Computed values

formula; symmetry; case; functional; remark; result; experiment
tetragonal ordered AlAs0.5P0.5; P-4m2, No. 115; constrained to the Ga2AsP lattice; PBE; -; calculated band gap 1.27 eV; -
CaH2O2; -; free-standing 2D crystal; LDA+U; -; electron affinity 1.39 eV; -
delafossite ScCuO2; R-3m, No. 166; sheared by +1.5% between the [11-20] and [1-100] axes; PBEsol; doubtful; directionally averaged hole effective mass (harmonic mean) 0.890 m₀; -
NaLiClBr; R3m; -2.25% uniaxial strain along [0001], other dimensions held; PBE; -; "lowest optical-branch frequency at the BZ center (negative for an imaginary mode) 86.15 cm^-1; direction-averaged optical dielectric constant 2.927; long-wavelength refractive index n∞ averaged over polarisation directions 1.711; extraordinary minus ordinary refractive index -0.012"; -
monoclinic LaYNb2O8; C2, No. 5; -; MACE-MPA-0+D3(BJ) (machine-learned potential); -; lowest optical-branch frequency at the BZ center (negative for an imaginary mode) 116.9 cm^-1; -
tetragonal potassium tetrafluoroargentate(II) (K2AgF4); I4/mmm, No. 139; -; vdW-DF-C09; -; mean atomic volume 17.2 Å³/atom; K2AgF4 (Cmce): volume = 17.95 Å³/atom (200 K, diffraction)
tetragonal GdCuSb2; P4/nmm, No. 129; -1.5% biaxial strain parallel to (100), zero out-of-plane strain; CHGNet 0.3.0 (machine-learned potential); -; "E_strain 4.869 meV per atom; ⟨σ∥⟩ (tension positive) -2.298 GPa"; -
tetragonal AgCuAl2Se4; I-4, No. 82; -; MACE-MPA-0+D3(BJ) (machine-learned potential); -; bulk modulus 65 GPa; -
tetragonal Sr2HfZrO6; P4/mcc, No. 124; -; r2SCAN+rVV10; doubtful: it includes the strain energy of another functional's geometry; configurational energy (I4/m ordering taken as zero) 0.268 meV per atom; -
rock-salt lanthanum monoarsenide; Fm-3m, No. 225; -; PBE; -; "cell length a 6.195 Å; ρ_calc 5.973 g/cm3; average nearest-neighbor distance ⟨dNN⟩ 3.098 Å; shortest center-to-vertex distance in the As coordination polyhedron 3.098 Å; longest As–neighbour distance in the first coordination sphere 3.098 Å"; a = 6.137 Å (NaCl type)
rhombohedral lithium nitrate (LiNO3); R-3c, No. 167; -; PBE; -; ΔHf -1.04 eV atom⁻¹; formation enthalpy = -482.9 kJ/mol (298.15 K, National Bureau of Standards evaluation of thermochemical measurements)
Sr2TiRuO6; P4/mmm; at 6 GPa; optB88-vdW; doubtful; "spin polarization near EF 19.41 %; maximum site-projected spin moment 0.396 μ_B"; -
GeSb2Te4; -; sheet; revPBE; doubtful; electron affinity 4.68 eV; -
rhombohedral Li2NbBiO6; R3, No. 146; biaxially strained by +3.6% in the (0001) plane; MACE-MPA-0 (machine-learned potential); -; mean atomic volume 13.2 Å³/atom; -
tetragonal PbSnSTe; P4/mmm, No. 123; -; PBE; -; mean atomic volume 30.4 Å³/atom; -
TaNb2P3; P-3m1; -; MACE-MPA-0 (machine-learned potential); without LO-TO splitting; highest Γ-point phonon frequency 343 cm^-1; -
SnPtS2Se2; P-3m1; -; rev-vdW-DF2; -; lowest optical-branch frequency at the BZ center (negative for an imaginary mode) 25.46 cm^-1; -
rhombohedral ordered In0.5Ga0.5As; R-3m, No. 166; constrained to the InGaSb2 lattice; r2SCAN; -; mean density of states in a window of roughly ±0.2 eV centred on EF 0.694 states/eV per atom; -
alpha-quartz silicon(IV) oxide; -; -; PBEsol+D3; -; mean atomic volume 11.7 Å³/atom; volume = 12.62 Å³/atom (diffraction)
Mn3NiN; Pm-3m; +0.75% uniaxial strain along [001]; PBEsol; -; magnetic moment per atom 1.44 μB/atom; -
Mg3ZnO4; Pm-3m; +2.4% shear strain between [001] and [110]; PET-OMAD-S (machine-learned potential); -; lowest optical-branch frequency at the BZ center (negative for an imaginary mode) 183.3 cm^-1; -
MnCoPt; P3m1; -; LDA; doubtful: it includes the strain energy of another functional's geometry; ΔHf 0.22 eV atom⁻¹; -
monoclinic TaNb2VC2; Cm, No. 8; +3.6% axial strain along [100] at fixed cross-section; PBEsol; -; calculated band gap 0.00 eV; -
orthorhombic CoPt2Ni; Pmmm, No. 47; -4.5% biaxial strain parallel to (001), zero out-of-plane strain; LDA; -; magnetic moment per atom 0.58 μB/atom; -
LuSmIn2; Fm-3m; -; LDA (VWN); not the ground state; magnetic moment per atom 1.50 μB/atom; -
tetragonal B2Te5; I4/m, No. 87; -; PET-OMat-S (machine-learned potential); -; lowest optical-branch frequency at the BZ center (negative for an imaginary mode) 85.23 cm^-1; -
cubic boron monoarsenide; -; -; r2SCAN; -; "ρ_calc 5.194 g/cm3; average nearest-neighbor distance ⟨dNN⟩ 2.072 Å; cell length a 4.786 Å; average As-site bond length (4 nearest neighbors) 2.072 Å"; density = 5.22 g/cm³ (zincblende, 300 K), a = 4.777 Å (cubic, 298 K)
rhombohedral Tl3SbTe3; R3m, No. 160; -; PBE; doubtful; "direction-averaged optical dielectric constant 13.47; long-wavelength refractive index n∞ averaged over polarisation directions 3.671"; -
rhombohedral ordered In0.5Ga0.5S; R3m, No. 160; -; SevenNet-l3i5+D3(BJ) (machine-learned potential); -; "G_VRH 10.19 GPa; Young's modulus (Voigt–Reuss–Hill average) 27.49 GPa; elastic modulus C11 79.05 GPa; elastic modulus C12 37.26 GPa; elastic modulus C13 11.19 GPa; elastic modulus C33 33.40 GPa"; -
rhombohedral BiIn2GaO6; R3, No. 146; -; vdW-DF2; -; directionally averaged hole effective mass (harmonic mean) 2.844 m₀; -
tetragonal Hf3VCN3; I4mm, No. 107; biaxially strained by +1% in the (001) plane; PBE; doubtful; out-of-plane strain ε⊥ for the (001) orientation -0.518 %; -
GeTaVS6; -; free-standing 2D crystal; LDA; -; calculated band gap 0.25 eV; -